DFT-HSE06 run on TaO2F (space group P-4m2) finished: computed band gap E_g = 3.65 eV [experiment: TaO2F (perovskite-type with empty A site, Pm-3m): band gap = 4.1 eV (powder, diffuse reflectance)]